DFT results

Within PBE+D3(BJ), GaBP2 (space group R3m) (+3% biaxial strain in the (0001) plane) is found to have a unit-cell edge length a of 3.612 Å, a c lattice constant of 17.44 Å, a volumetric mass density of 3.603 g/cm^3, an average nearest-neighbor distance of 2.089 Å, a shortest B–X distance (X in the first shell) of 1.952 Å and a maximum first-shell B–neighbour separation r_max of 2.169 Å.
Y4P3S (space group Pm-3m, no. 221) was studied in PET-OMAD-S (machine-learned potential), where its polycrystalline shear wave velocity equals 3.554 km/s and its Debye temperature Θ_D from the average sound velocity equals 421.9 K.
TaV2N3 (space group P-6m2, no. 187) was studied in PBE (remark: doubtful: it includes the strain energy of another functional's geometry), where its E_form equals -1.06 eV per atom.
γ-titanium monoaluminide was studied in PBEsol, where its compression modulus equals 121 GPa. Experiment gives TiAl (γ, P4/mmm) a bulk modulus of 110 GPa (298 K).
Within PBE+D3(BJ), 2H-stannic sulfide (space group P-3m1, no. 164) (+1% biaxial strain in the (0001) plane) is found to have a strain perpendicular to the (0001) plane of -0.966 %.
Within PBEsol, sodium indate (NaInO2) (space group R-3m, no. 166) (-0.5% uniaxial strain along [0001]) is found to have an effective mass of electrons of 0.27 m₀.
Within r²SCAN, ordered Ta0.5Nb0.5C (space group P-6m2, no. 187) is found to have a compression modulus of 292 GPa.
Cu3Au-type ScPt3 was studied in PBEsol, where its single-crystal elastic constant C44 equals 134.5 GPa, its Poisson's ratio (Hill) equals 0.294, its aggregate compressional wave velocity V_P equals 4.698 km/s, its polycrystalline shear wave velocity equals 2.535 km/s and its Debye temperature Θ_D from the average sound velocity equals 338.4 K.
Within PBE, palladium (Pd) (space group Fm-3m, no. 225) (-3% biaxial strain in the (001) plane) is found to have a V/N of 15.1 Å^3/atom. When unstrained Pd (Fm-3m) is measured, the volume is 14.71 Å³/atom (diffraction).
MoPd3 (space group I4/mmm, no. 139) was studied in PBE, where its V/N equals 15.1 Å^3/atom.
ordered Zn0.5Hg0.5Se (space group P3m1, no. 156) was studied in HSE06+D3(BJ), where its calculated band-gap energy equals 0.78 eV.
NbRuCo2 (space group P4/mmm, no. 123) was studied in r²SCAN, where its lowest Γ-point phonon frequency excluding acoustic modes (imaginary reported as negative) equals 165.5 cm-1.